First-principles data

Within MACE-MPA-0 (machine-learned potential), Sr$_{2}$TlInBr$_{5}$Cl [P1, No. 1] is found to have an E$_{f}$ of -1.8 eV per atom.

Ba$_{3}$PCl$_{3}$ [Pm$\bar{3}$m, No. 221] was studied in PET-OMAD-S (machine-learned potential), where its polycrystalline longitudinal sound velocity equals 3.873 km/s, its aggregate shear-wave velocity V$_{S}$ equals 2.215 km/s and its θ$_{D}$^el equals 221.8 K.

Within optB88-vdW, ZrPSe [Immm, No. 71] is found to have a D(E) averaged from about 0.2 eV below to about 0.2 eV above E$_{F}$ of 0.192 states/eV per atom.

Within HISS+SOC, InAl$_{3}$SbAs$_{3}$ [P3m1, No. 156] is found to have a computed E$_{g}$ (direct) of 1.220 eV.

Within GGA-PBEsol, NiAl4Sn [P4/mmm] is found to have a D(E) averaged from about 0.2 eV below to about 0.2 eV above E$_{F}$ of 0.325 states/eV per atom, a polycrystalline shear modulus in the Voigt-Reuss-Hill approximation of 36.25 GPa, a Hill Young's modulus E$_{H}$ of 95.31 GPa, an elastic modulus C$_{11}$ of 161.9 GPa, an elastic modulus C$_{12}$ of 49.19 GPa and an elastic modulus C$_{13}$ of 50.57 GPa.

Sc$_{2}$MoGa$_{3}$ [R$\bar{3}$m, No. 166] was studied in HSE, where its bulk modulus equals 118 GPa.

Li$_{2}$AlIrO$_{4}$ [P2/m, No. 10] (+1% isotropic strain within the (100) plane) was studied in GGA-PBEsol, where its energy relative to the unstrained structure equals 2.153 meV atom⁻¹ and its mean biaxial stress (tension positive) equals 3.837 GPa.

Within MACE-MPA-0 (machine-learned potential), AuAsO$_{4}$ [I$\bar{4}$, No. 82] is found to have an E$_{f}$ of -0.8 eV per atom.

Within HSE, BaCaCuIn [R3m, No. 160] is found to have an atomic volume of 36 Å^3/atom.

RbNaMgO2 [C2/c] (-1.5% biaxial strain in the (001) plane) was studied in evGW0@r2SCAN, where its computed E$_{g}$ (direct) equals 5.465 eV.

Within HSE, VWGe$_{4}$ [C2/m, No. 12] is found to have an atomic volume of 15 Å^3/atom.

Within PET-MAD-S 1.6 (machine-learned potential), TiTa$_{2}$Si$_{2}$C$_{5}$ [P3m1, No. 156] (remark: without LO-TO splitting) is found to have an ω$_{max}$(Γ) of 828 cm⁻¹.

Within optPBE-vdW, Sn$_{3}$Pb$_{2}$Si$_{3}$ [P3m1, No. 156] is found to have an atomic volume of 32 Å^3/atom.

PtAl$_{5}$ [P$\bar{3}$m1, No. 164] was studied in GGA-PBEsol, where its frequency of the lowest Γ-point optical mode (negative values denote imaginary frequencies) equals 71.38 cm⁻¹.

When unstrained Bi2Te2Se (R-3m) is measured, the band gap is 0.3 eV. kawazulite (Bi$_{2}$Te$_{2}$Se) (-1.5% strain applied along the [1$\bar{1}$00] axis) was studied in PBE0, where its computed E$_{g}$ (direct) equals 1.237 eV.

Ga$_{4}$P$_{2}$AsSb [Pmm2, No. 25] was studied in PET-MAD-S 1.6+D3(BJ) (machine-learned potential), where its E$_{f}$ equals -0.4 eV per atom.

Within PET-OMAD-S (machine-learned potential), RhRuAl2 [Fm-3m] (remark: without LO-TO splitting) is found to have an ω$_{max}$(Γ) of 337 cm⁻¹.

MgGa$_{2}$GeN$_{4}$ [I$\bar{4}$2m, No. 121] (-0.5% strain applied along the [001] axis) was studied in HSE, where its computed band gap equals 3.4 eV.

CsYS$_{2}$ [P6$_{3}$/mmc, No. 194] was studied in rMS-RPBEl, where its computed band gap equals 2.6 eV.

Experimentally, Ge (Fd-3m) has a volume of 22.64 Å³/atom (298 K, diffraction). alpha-Ge was studied in r²SCAN, where its atomic volume equals 23 Å^3/atom.

Al$_{4}$AsSbBi$_{2}$ [P2/m, No. 10] was studied in rev-vdW-DF2 (remark: doubtful), where its D(E) averaged from about 0.2 eV below to about 0.2 eV above E$_{F}$ equals 0.504 states/eV per atom.

Within HSE, AlB3SbAs3 [Pm] (remark: doubtful) is found to have an effective mass of electrons of 0.29 m_e.

Within SevenNet-0 (machine-learned potential), PdAuSn [I4mm, No. 107] is found to have an elastic modulus C$_{11}$ of 114.3 GPa, an elastic modulus C$_{12}$ of 100.5 GPa, an elastic modulus C$_{13}$ of 102.3 GPa, an elastic modulus C$_{33}$ of 188.9 GPa and an elastic modulus C$_{44}$ of 0.28 GPa.

Within HSE, PdAuIn$_{4}$ [P4/mmm, No. 123] is found to have a D(E) averaged from about 0.2 eV below to about 0.2 eV above E$_{F}$ of 0.289 states/eV per atom.